Calculated properties

Q: What does PET-OMat-S (machine-learned potential) give for HfTaC$_2$ [#115]?
A: The volume per atom is 15.0 A^3/atom.

Q: What does PET-MAD-S 1.6 (machine-learned potential) give for SiGe [R-3m] (+1% uniaxial strain along [11-20])?
A: The volume per atom is 21.5 A^3/atom.

Q: What does SevenNet-l3i5 (machine-learned potential) give for In$_2$CO [#156]?
A: The volume per atom is 16.8 A^3/atom.

Q: What does PET-OMat-S+D3(BJ) (machine-learned potential) give for WMoS$_3$Se [#156] (-3% uniaxial strain along [0001])?
A: The volume per atom is 17.6 A^3/atom.

Task: estimate the MACE-MPA-0 (machine-learned potential) result for PtPd$_3$Ge$_4$ [#6] (-3% biaxial strain in the (001) plane).
Answer: volume per atom 16.2 A^3/atom

Task: estimate the GGA-PBE result for GeGa2Te4 [I-4m2] (at 4 GPa).
Answer: volume per atom 26.4 A^3/atom

Task: estimate the DFT-LDA result for IrCoNiAl$_3$ [#156].
Answer: volume per atom 12.0 A^3/atom

Task: estimate the GGA-PBEsol result for Sc$_3$InAlN$_5$ [#107].
Answer: volume per atom 11.0 A^3/atom

Q: What does PET-OMAD-S (machine-learned potential) give for SrAg$_2$Sn$_2$ [#139]?
A: The volume per atom is 24.8 A^3/atom.
Experiment gives it a volume of 25.58 Å³/atom (diffraction).

Task: estimate the vdW-DF result for ferroelectric LiTaO$_3$ [#161].
Answer: volume per atom 11.1 A^3/atom
Experiment gives it a volume of 10.56 Å³/atom (diffraction).

Task: estimate the rev-vdW-DF2 result for WZrS$_3$Se [#156].
Answer: volume per atom 20.8 A^3/atom

Q: What does MACE-MPA-0 (machine-learned potential) give for ordered Ta$_{0.5}$Nb$_{0.5}$Ru [#47]?
A: The volume per atom is 16.0 A^3/atom.

Q: What does r²SCAN give for BaLiAgGeSe4 [I-4] (+2% uniaxial strain along [001])?
A: The volume per atom is 26.6 A^3/atom.

Task: estimate the PET-OMat-S (machine-learned potential) result for Zr3Co3Ge2Si [P-62m].
Answer: volume per atom 15.3 A^3/atom

Q: What does rev-vdW-DF2 give for Ge2Y2Te5 [P-3m1]?
A: The volume per atom is 30.9 A^3/atom.

Task: estimate the GGA-PBEsol result for GaAlO$_3$ [#160] (-2% biaxial strain in the (0001) plane).
Answer: volume per atom 9.4 A^3/atom

Q: What does GGA-PBE give for CaY [#221] (-1% uniaxial strain along [110])?
A: The volume per atom is 35.6 A^3/atom.

Q: What does PET-OMAD-S (machine-learned potential) give for Ge$_2$Si [#74]?
A: The volume per atom is 21.7 A^3/atom.

Task: estimate the PET-OMat-S (machine-learned potential) result for Fe$_5$Co$_4$Ni [#65] (+0.8% biaxial strain in the (001) plane).
Answer: volume per atom 11.5 A^3/atom

Q: What does MACE-MPA-0+D3(BJ) (machine-learned potential) give for Sb2SSeTe [R3m] (-0.75% equibiaxial strain in (0001))?
A: The volume per atom is 26.5 A^3/atom.

Task: estimate the rigid-ion Morse (force field) result for Zn$_2$Sc$_2$O$_5$ [#194] (-1.5% biaxial strain in the (11-20) plane).
Answer: volume per atom 12.2 A^3/atom

Q: What does PET-OMAD-S (machine-learned potential) give for Hf$_2$TaNbC$_4$ [#123]?
A: The volume per atom is 11.5 A^3/atom.

Q: What does r²SCAN give for Mn$_3$AlSi [#221] (at 10 GPa)?
A: The volume per atom is 15.5 A^3/atom.

Q: What does GGA-PBEsol give for La$_2$InAl$_2$Sb [#44]?
A: The volume per atom is 26.2 A^3/atom.